[r2SCAN] (1 1 0) Ca3Pt4Ga2 surface (No. 12), 7.8 Å thin film: specific surface energy = 1.1 J m-2
[SG4] Zn2SeTe (No. 8): hole effective mass m_h* harmonically averaged over directions = 0.188 mₑ
[PBEsol] (1 0 0) Pb2OF2 surface (No. 137), 8.2 Å thin film: specific surface energy = 0.3 J m-2
[LDA] full-Heusler Co2FeAl: DOS within ~0.4 eV of E_F = 0.620 states/eV per atom, degree of spin polarisation around E_F = -30.40 %, largest atomic spin magnetic moment = 2.634 Bohr magnetons [experiment: CoFe0.5Al0.5 (Pm-3m): ordered moment = 2.68 μB (film, 10 nm, for Fe, 300 K, XMCD sum rules)]
[EV93] thortveitite-type indium pyrosilicate: theoretical largest E_g near the Fermi energy = 3.484 eV, theoretical E_LUMO − E_HOMO = 3.484 eV
[vdW-DF2] ZnBi2O6 (P-31m), (11-20) surface, 10.9 Å film: electron affinity = 7.4 eV
[rev-vdW-DF2] AgH4WNS4 (No. 82), arsenic replacing nitrogen, 1/4 substitution: E_onset (α = 10 μm⁻¹) = 1.956 eV, spectral reflectance at 589 nm = 33.75 %, n at 589 nm = 3.464, k at 589 nm = 0.994, n at 193 nm = 1.787, k at 193 nm = 1.403
[HSE06] Cu2InAlO4 (No. 51), neutral oxygen vacancy (next to 2 Al, 1 Cu and 1 In), supercell size: 32 atoms, reference: pure elements (remark: doubtful: it includes the strain energy of another functional's geometry): ΔE_f = 3.9 eV